We ran GGA-PBE on MgHgSeTe (space group #160) (remark: without LO-TO splitting) and found that its ω_max(Γ) is 231 cm⁻¹.

When FeSi-type RuSi (space group P213) (at 6 GPa) is calculated with GGA-PBE, the calculated lowest direct bandgap is 0.335 eV. In experiments on RuSi (P213) at ambient pressure, the band gap is 0.26 eV (electrical transport).

When MgTiO3 (space group C2/m) (+2% biaxial strain in the (001) plane) is calculated with GGA-PBEsol, the atomic volume is 10.7 Å³ per atom. When unstrained MgTiO3 (R-3) is measured, the volume is 10.25 Å³/atom (diffraction).

When wurtzite indium arsenide (space group #186) (-3% biaxial strain in the (0001) plane) is calculated with PET-OMAD-S (machine-learned potential), the lowest optical-branch frequency at the BZ center (negative for an imaginary mode) is 36.65 cm⁻¹.

When NiAg (space group R-3m) (+0.5% uniaxial strain along [0001]) is calculated with GGA-PBEsol, the cell parameter a is 2.686 Å, the c lattice constant is 13.02 Å, the mass per unit volume is 10.20 g/cm3, the mean distance to the closest neighbouring atom is 2.667 Å, the shortest Ni–neighbor distance in the first coordination shell is 2.667 Å and the longest Ni bond length in the first coordination shell is 2.686 Å.

We ran GGA-PBEsol on ZnMgSeTe (space group #25) (+1% biaxial strain in the (001) plane) and found that its average electron effective mass is 0.13 m_e.

We ran LDA on Nb2CAl MAX phase (space group P63/mmc) and found that its density of electronic states g(E) within roughly 0.2 eV on either side of the Fermi level is 0.405 states/eV per atom.

When Rb3GdB2O6 (space group Pnnm) is calculated with PBE+U, the magnetic moment is 0.58 μ_B/atom.

We ran RPBE+D3 on Ga3SbN4 (space group #8) (remark: doubtful: it includes the strain energy of another functional's geometry) and found that its formation enthalpy is 0.09 eV atom⁻¹.

We ran GGA-PBEsol on GaScTe2H2 (space group #25) and found that its mass per unit volume is 5.856 g/cm3, its mean distance to the closest neighbouring atom is 2.216 Å, its cell parameter a is 3.352 Å, its b is 4.017 Å, its c lattice constant is 7.833 Å and its ⟨dNN⟩ (Sc site, 2-fold coordination) is 1.890 Å.

When SnO2 (space group P42/mnm) (on the lattice of PbO2) is calculated with r²SCAN (remark: without LO-TO splitting), the ω_max(Γ) is 590 cm⁻¹. As measured, unstrained SnO2 (rutile, P42/mnm) has a highest zone-centre phonon of 782 cm⁻¹ (single crystal, B2g, Raman active).

We ran PET-MAD-S 1.6 (machine-learned potential) on Bi2GaIn (space group #160) (-1.6% biaxial strain in the (0001) plane) and found that its atomic volume is 34.5 Å³ per atom.

When Ta3Nb3Pb2 (space group R32) is calculated with PET-OMAD-S (machine-learned potential), the atomic volume is 18.7 Å³ per atom.

When Na6O2BrI (space group #123) (+1% biaxial strain in the (100) plane) is calculated with HSE06, the calculated lowest direct bandgap is 3.165 eV.

When Cd2AsCl (space group #156) (-3.6% biaxial strain in the (0001) plane) is calculated with GGA-PBE, the atomic volume is 29.9 Å³ per atom.

We ran B3LYP on Zn2SSe (space group R3m) and found that its calculated band gap is 2.99 eV.

When SrPbNd4O8 (space group Amm2) (+3% biaxial strain in the (010) plane) is calculated with GGA-PBE, the atomic volume is 17.6 Å³ per atom.

When wurtzite GaSb (space group P63mc) (-1.5% uniaxial strain along [0001], other dimensions held) is calculated with MACE-MPA-0+D3(BJ) (machine-learned potential), the strain energy Es is 2.430 meV per atom and the σ (uniaxial, tension positive) is -1.857 GPa.

When TiMo3S5Se3 (space group #156) is calculated with PBE+D3(BJ), the formation enthalpy is -0.95 eV atom⁻¹.

We ran GGA-PBE on NiPtFeMn (space group #25) (+1% biaxial strain in the (010) plane) (remark: doubtful) and found that its atomic volume is 13.3 Å³ per atom.

We ran PBE+U on Co3ScLi4O8 (space group #166) and found that its formation enthalpy is -2.12 eV atom⁻¹.

When Fe2NCl (space group #156) (on the lattice of Co2NCl) is calculated with GGA-PBEsol, the mean distance to the closest neighbouring atom is 1.934 Å and the Fe-site bond distance averaged over the first neighbor shell is 1.806 Å.

We ran TPSS on ReMoTe4 (space group #187) and found that its density of electronic states g(E) within roughly 0.2 eV on either side of the Fermi level is 0.500 states/eV per atom, its spin polarisation near the Fermi level is 38.77 % and its maximum local spin moment is 0.671 Bohr magnetons.

When ZnMgO2 (space group #6) (+1.5% shear strain between [001] and [010]) is calculated with GGA-PBEsol, the average electron effective mass is 0.25 m_e.